{"compound": "Li₂FeGeO₄", "space_group": "Pmn2₁", "method": "HSE06 hybrid DFT", "calculated VBM–CBM gap [eV]": 2.77}
{"compound": "C12H6O4S2", "space_group": "P21/c", "method": "HSE06 hybrid DFT", "calculated VBM–CBM gap [eV]": 3.04}
{"compound": "α-Ca(BH₄)₂", "space_group": "Fddd", "method": "HSE06 hybrid DFT", "calculated VBM–CBM gap [eV]": 6.29}
{"compound": "K₂EuTa₂O₇", "space_group": "I4/mmm", "method": "HSE06 hybrid DFT", "calculated VBM–CBM gap [eV]": 0.66}
{"compound": "K4LaTb3Se8", "space_group": "R-3m", "method": "HSE06 hybrid DFT", "remark": "4f levels left out", "calculated VBM–CBM gap [eV]": 2.74}
{"compound": "Li₂CrS₃", "space_group": "C2/c", "method": "HSE06 hybrid DFT", "calculated VBM–CBM gap [eV]": 0.00}
{"compound": "Hf₂Ti₃N₄", "space_group": "P3̄m1", "method": "HSE06 hybrid DFT", "calculated VBM–CBM gap [eV]": 0.00}
{"compound": "WSe₂", "space_group": "P6̄m2", "experiment": "WSe2 (P-6m2): optical gap 1.74 eV (film, 1 layer, 0 K, photoluminescence of the neutral exciton)", "method": "HSE06 hybrid DFT", "calculated VBM–CBM gap [eV]": 1.89}
{"compound": "K₂PaUS₆", "space_group": "P4/mmm", "method": "HSE06 hybrid DFT", "calculated VBM–CBM gap [eV]": 1.70}
{"compound": "CsLiUCl₆", "space_group": "P312", "method": "r2SCAN+U", "calculated VBM–CBM gap [eV]": 1.90}
{"compound": "C₁₅H₁₄F₂O₃S", "space_group": "P1̄", "method": "HSE06 hybrid DFT", "calculated VBM–CBM gap [eV]": 4.91}
{"compound": "Na₂YGaCl₆", "space_group": "R3", "method": "HSE06 hybrid DFT", "calculated VBM–CBM gap [eV]": 4.86}
{"compound": "CaGd2B10O19", "space_group": "C2", "method": "HSE06 hybrid DFT", "calculated VBM–CBM gap [eV]": 7.27}
{"compound": "RbPbAlTe₃", "space_group": "Cmcm", "method": "r2SCAN+rVV10", "calculated VBM–CBM gap [eV]": 0.94}
{"compound": "CsAgInBr₆", "space_group": "C2", "method": "r2SCAN+rVV10", "calculated VBM–CBM gap [eV]": 0.47}
{"compound": "YMo2Ga2", "space_group": "I4/mmm", "method": "r2SCAN meta-GGA", "calculated VBM–CBM gap [eV]": 0.00}
{"compound": "Fe₃NiP₂", "space_group": "Pmc2₁", "method": "HSE06 hybrid DFT", "calculated VBM–CBM gap [eV]": 0.00}
{"compound": "GeIrO₄", "space_group": "Cmmm", "method": "HSE06 hybrid DFT", "calculated VBM–CBM gap [eV]": 0.66}
{"compound": "HgGeI₂", "space_group": "R3m", "method": "HSE06 hybrid DFT", "calculated VBM–CBM gap [eV]": 2.32}
{"compound": "SrZnAsBr", "space_group": "R3̄m", "method": "HSE06 hybrid DFT", "calculated VBM–CBM gap [eV]": 1.35}
{"compound": "MgSbAsO₆", "space_group": "P3̄1c", "method": "r2SCAN meta-GGA", "calculated VBM–CBM gap [eV]": 3.45}
{"compound": "MoSbOF9", "space_group": "P21/c", "method": "HSE06 hybrid DFT", "calculated VBM–CBM gap [eV]": 5.68}
{"compound": "RbGdSe₂", "space_group": "P6₃/mmc", "method": "r2SCAN+rVV10", "calculated VBM–CBM gap [eV]": 2.33}
{"compound": "C₁₂H₈N₂O₄Pd", "space_group": "P2₁/c", "method": "HSE06 hybrid DFT", "calculated VBM–CBM gap [eV]": 3.53}
{"compound": "Mg₂Ag₃In", "space_group": "C2/c", "method": "r2SCAN meta-GGA", "calculated VBM–CBM gap [eV]": 0.00}
{"compound": "NaGe", "space_group": "P21/c", "method": "HSE06 hybrid DFT", "calculated VBM–CBM gap [eV]": 1.24}
{"compound": "Sc₂V₄Ga₃C₃", "space_group": "C2/c", "method": "r2SCAN meta-GGA", "calculated VBM–CBM gap [eV]": 0.00}
{"compound": "BaMoF7", "space_group": "P21/c", "method": "r2SCAN+U", "calculated VBM–CBM gap [eV]": 1.82}
{"compound": "Ni₇Sn₃", "space_group": "C2/m", "method": "r2SCAN meta-GGA", "calculated VBM–CBM gap [eV]": 0.00}
{"compound": "IrICl₂", "space_group": "P1̄", "method": "HSE06 hybrid DFT", "calculated VBM–CBM gap [eV]": 2.63}
{"compound": "CePaN2Te", "space_group": "I4mm", "method": "HSE06 hybrid DFT", "calculated VBM–CBM gap [eV]": 1.63}
{"compound": "Sc₃Mg₂Zr₂", "space_group": "Cmmm", "method": "r2SCAN meta-GGA", "calculated VBM–CBM gap [eV]": 0.00}